Computed values

Task: estimate the r²SCAN result for calcite-type VBO3.
Answer: net moment 0.4 μB per atom
In experiments on it, the saturation moment per atom is 0.362 μB (single crystal, static magnetisation).

Q: What does r²SCAN give for L12 FeNi3?
A: The elastic constant C12 is 168.2 GPa, the elastic constant C44 is 146.8 GPa, the largest spin moment on one atom is 3.156 μB, the Poisson's ratio (Hill average) is 0.284, the longitudinal speed of sound in a polycrystal is 6.350 km/s and the transverse speed of sound in a polycrystal is 3.485 km/s.
In experiments on it, the C12 is 148 GPa (298 K), the C44 is 124 GPa (298 K) and the ordered moment is 3 μB (for Fe, ordered alloy, approximate value, neutron scattering).

Task: estimate the DFT-LDA result for VOCl (P2/c, no. 13).
Answer: largest spin moment on one atom 1.390 μB
Measurements on it find an ordered moment of 1.3 μB (monoclinic low-temperature phase, P112/n, for V, 2 K, neutron powder diffraction).

Task: estimate the AM05 result for rutile HfO2 (P42/mnm).
Answer: calculated smallest direct gap 3.875 eV
Experimentally, HfO2 (phase not stated) has a smallest direct gap of 5.9 eV.